DFT results

Within PBEsol with its own U and V, triclinic La4Cu6MnS10 in P-1, no. 2 (on the r2SCAN structure) is found to have a spin moment of Mn of 4.47 μB.
monoclinic MnPS3 (manganese phosphorus trisulfide) in C2/m, no. 12 was studied in HSE06, where its spin moment of Mn equals 4.46 μB. In the lab, it shows an ordered moment of 4.43 μB (monoclinic layered, antiferromagnetic, for Mn, neutron powder diffraction).
L21 Ru2MnGa was studied in PBEsol, where its spin moment of Mn equals 2.46 μB.
K2Mn(SO4)2·2H2O in P-1 was studied in BLYP, where its spin moment of Mn equals 4.22 μB.
Within revPBE+D3, hexagonal Mn5Si3 in P63/mcm is found to have a spin moment of Mn of 1.71 μB. When it is measured, the ordered moment is 2.3 μB (for Mn, the largest of the sites' moments).
Within optB88-vdW, manganese titanate-I is found to have a spin moment of Mn of 3.89 μB. When it is measured, the ordered moment is 4.55 μB (trigonal, for Mn, 4.2 K).
Mn3Al2Si3O12 in Ia-3d was studied in HSEsol, where its spin moment of Mn equals 4.33 μB.
Within revPBE+D3, mullite-type BiMn2O5 (remark: D3 may have made this false) is found to have a spin moment of Mn of 3.01 μB.
α-MnS in Fm-3m (on the r2SCAN structure) was studied in PBEsol with its own U and V, where its spin moment of Mn equals 4.45 μB. Experiment gives it an ordered moment of 5 μB (α, for Mn, low temperature, neutron diffraction).
rhombohedral Bi2MnTe4 (manganese bismuth telluride) in R-3m, no. 166 was studied in revTPSS, where its spin moment of Mn equals 4.29 μB. Experiment gives it an ordered moment of 4.04 μB (for Mn, 10 K, neutron powder diffraction).
Within r2SCANh, hexagonal YMnO3 (yttrium manganite) in P63cm, no. 185 is found to have a spin moment of Mn of 3.23 μB. Measurements on YMnO3 (P63cm) find an ordered moment of 3.24 μB (hexagonal, for Mn, 6 K, neutron powder diffraction).
β-manganese monoboride was studied in vdW-DF3-opt2, where its spin moment of Mn equals 1.76 μB.
Within r2SCAN+rVV10, rutile manganese(II) fluoride in P42/mnm, no. 136 is found to have a spin moment of Mn of 4.20 μB. In the lab, it shows an ordered moment of 5 μB (rutile, for Mn).
Within revPBE, tetragonal ZnMn2O4 (zinc manganite) in I41/amd, no. 141 is found to have a spin moment of Mn of 3.14 μB.
Within r2SCAN0, Heusler Ru2MnSi is found to have a spin moment of Mn of 3.84 μB.
Within HSEsol, LuMnO3 in P63cm is found to have a spin moment of Mn of 3.20 μB. When it is measured, the ordered moment is 3.7 μB (hexagonal YMnO3 type, for Mn, neutron diffraction).